DFT results

orthorhombic CoNiSi$_{2}$ (Pmn2$_{1}$) | LAK | density of states within about 0.2 eV of the Fermi level: 0.299 states/eV per atom
monoclinic ordered Sn$_{0.25}$Ge$_{0.75}$Se$_{0.75}$Te$_{0.25}$ (Pm) | LDA (remark: doubtful: it includes the strain energy of another functional's geometry) | formation energy: -0.17 eV/atom
delafossite CuAlO2 (R-3m) | rigid-ion Morse (force field) | volume: 9.8 Å³/atom [lab value: volume 10.04 Å³/atom (diffraction)]
hexagonal Ag$_{2}$Ba$_{2}$CSe (P$\bar{6}$m2) | revPBE+D3(BJ) | volume: 24.7 Å³/atom